DFT results

Formula & Symmetry & Theory & Result & expt. \\
\hline
Br11 Na1 & P$\bar{1}$, No. 2 & r²SCAN+rVV10 & formation enthalpy -0.29 eV/atom & - \\
C$_{10}$H$_{14}$F$_6$N$_2$O$_4$V$_2$ & P$\bar{1}$, No. 2 & r²SCAN+rVV10 & average volume per atom 9.2 Å³/atom & volume = 9.55 Å³/atom (93 K, diffraction) \\
Ag1 Br6 Mo1 Na1 & P$\bar{3}$1c, No. 163 & hybrid DFT (HSE06) & largest sphere-integrated Mo moment magnitude 1.53 Bohr magnetons & - \\
MgPd6As2 & C2/m & DFT (r2SCAN) & imaginary part of the dielectric constant due to interband transitions at 0.5 eV 82; imaginary part of the dielectric constant due to interband transitions at 0.75 eV 62; imaginary part of the dielectric constant due to interband transitions at 1 eV 38; imaginary part of the dielectric constant due to interband transitions at 1.25 eV 27; imaginary part of the dielectric constant due to interband transitions at 1.5 eV 22; imaginary part of the dielectric constant due to interband transitions at 2 eV 15 & - \\